DFT results

As at the Te position (As_Te) (next to 3 Hg and 1 Zn) in Cd2 Hg1 Te4 Zn1 (No. 156) (1-in-16 replacement) was studied in SevenNet-l3i5 (machine-learned potential), where its substitution energy equals 0.57 eV.
Within GGA-PBEsol, the (10-10) surface plane of iron monoantimonide (No. 194) (6.8-Å-thick slab) is found to have a density of states within about 0.2 eV of the Fermi level of 1.555 states/eV per atom, a spin polarisation near the Fermi level of -51.94 % and a largest spin moment on one atom of 1.712 μB.
Within GGA-PBEsol, Zr at the La position (Zr_La) in La1 Ru3 Si2 (No. 191) (1-in-9 replacement) is found to have a lattice constant a of 5.603 Å, a lattice constant c of 3.565 Å and a change in volume per atom of -1.103 %.
Within GGA-PBEsol, Br1 N3 Sn1 Ti2 (No. 123) is found to have a volume of 12.9 Å³ per atom.
In the lab, bulk PtSi (B31, Pnma) shows a band gap of 0 eV (a metal, no gap). The (001) surface plane of orthorhombic platinum silicide (No. 62) (14.8-Å-thick slab) was studied in GGA-PBE, where its calculated band gap equals 0.00 eV.
Experimentally, bulk Si3N4 (amorphous) has a band gap of 5.0 eV (298 K). The (0001) surface plane of beta-silicon nitride (No. 176) (7.3-Å-thick slab) was studied in HSEsol, where its calculated band gap equals 3.15 eV.
Hf1 In2 O7 Si1 (No. 8) was studied in HSE06@PBE, where its calculated band gap equals 4.21 eV.
Within GGA-PBE, δ-Ni2Al3 (P-3m1) is found to have a density of states within about 0.2 eV of the Fermi level of 0.273 states/eV per atom.
A 2D form of S1 Se1 W1 (No. 164) (1-layer slab) was studied in LDA, where its energy of formation equals -0.78 eV per atom.
Measurements on PdSi (Pnma) find a volume of 14.65 Å³/atom (diffraction). Within r²SCAN, MnP-type PdSi (Pnma) is found to have a volume of 14.8 Å³ per atom.
ordered Al0.25Ga0.75P (No. 215) was studied in r²SCAN, where its energy of formation equals -0.58 eV per atom.
Within TPSS, Mn at the Ti position (Mn_Ti) in ordered Hf0.5Ti0.5C (No. 123) (dopant: Mn, 25%) (remark: doubtful: the average over energy may be far from the value at the Fermi level itself, and can even change the other way) is found to have a density of states within about 0.4 eV of the Fermi level of 0.167 states/eV per atom.